{"formula": "ZrNbCrC", "sg": "P-6m2", "xc": "PET-OMat-S (machine-learned potential)", "V/N [A^3/atom]": 14.6}
{"formula": "Ag2O", "sg": "P42/mnm", "xc": "SevenNet-l3i5 (machine-learned potential)", "V/N [A^3/atom]": 16.5, "experiment": "Ag2O (Pn-3m): volume = 17.98 Å³/atom (diffraction)"}
{"formula": "Ca2Pd3Ga", "sg": "R-3m", "xc": "BEEF-vdW", "V/N [A^3/atom]": 19.8}
{"formula": "CaLaNi2Si4", "sg": "Amm2", "xc": "N12", "V/N [A^3/atom]": 16.6}
{"formula": "MgAgZn2Se4", "sg": "P1", "xc": "r2SCAN", "V/N [A^3/atom]": 24.4}
{"formula": "CaLaY2Te4", "sg": "Imma", "case": "Imma order with 46% unlike pairs", "xc": "r2SCAN", "V/N [A^3/atom]": 31.2}
{"formula": "Pb2MgSi2O7", "sg": "P-421m", "xc": "TM", "V/N [A^3/atom]": 14.1}
{"formula": "LiBSe2", "sg": "I-42d", "xc": "MACE-MPA-0 (machine-learned potential)", "V/N [A^3/atom]": 18.1}
{"formula": "ordered BeSiP0.5As1.5", "sg": "C2", "xc": "r2SCAN", "V/N [A^3/atom]": 18.4}
{"formula": "Tl2SbBi", "sg": "F-43m", "xc": "PBEsol", "V/N [A^3/atom]": 38.5}
{"formula": "Ti2ZnO", "sg": "Cmcm", "xc": "SevenNet-l3i5 (machine-learned potential)", "V/N [A^3/atom]": 13.1}
{"formula": "stannite-type Cu2ZnSiS4", "case": "+0.8% biaxial strain in the (110) plane", "xc": "r2SCAN", "V/N [A^3/atom]": 18.1, "experiment": "unstrained Cu2ZnSiS4 (Pmn21): volume = 18.26 Å³/atom (296 K, diffraction)"}
{"formula": "Al5N3As2", "sg": "R3m", "xc": "PBEsol", "V/N [A^3/atom]": 14.2}
{"formula": "BaWPO6", "sg": "P312", "xc": "PBEsol", "V/N [A^3/atom]": 13.6}
{"formula": "chalcopyrite CdGeAs2", "case": "at 2 GPa", "xc": "LAK", "V/N [A^3/atom]": 25.9}
{"formula": "Ta2NbIr3Ga3", "sg": "Amm2", "case": "Amm2 order with 67% unlike pairs", "xc": "r2SCAN", "V/N [A^3/atom]": 15.5}
{"formula": "Pb2SnSiSb4", "sg": "I-4", "case": "at 3 GPa", "xc": "r2SCAN", "V/N [A^3/atom]": 26.9}
{"formula": "BaCu2TiS4", "sg": "I222", "case": "at 4.5 GPa", "xc": "r2SCAN", "V/N [A^3/atom]": 20.8}
{"formula": "ordered Ta2In0.5Ga0.5", "sg": "C2/m", "case": "+2% biaxial strain in the (001) plane", "xc": "r2SCAN", "V/N [A^3/atom]": 18.3}
{"formula": "Pb2SnSTe2", "sg": "I4/mmm", "case": "at 1.5 GPa", "xc": "PBEsol", "V/N [A^3/atom]": 29.6}
{"formula": "C22H25Br2NO2S2Si", "sg": "P-1", "xc": "rVV10", "V/N [A^3/atom]": 10.7, "experiment": "volume = 11.69 Å³/atom (293 K, diffraction)"}
{"formula": "SrSnP2O8", "sg": "C2/m", "xc": "HSE06", "V/N [A^3/atom]": 13.5, "experiment": "SrSnP2O8 (C2/c): volume = 13.23 Å³/atom (293 K, diffraction)"}
{"formula": "C34H28N4", "sg": "C2/m", "xc": "rVV10", "V/N [A^3/atom]": 9.6, "experiment": "volume = 10.25 Å³/atom (296 K, diffraction)"}
{"formula": "Ag3Sn4", "sg": "R-3m", "xc": "PBEsol", "V/N [A^3/atom]": 22.2}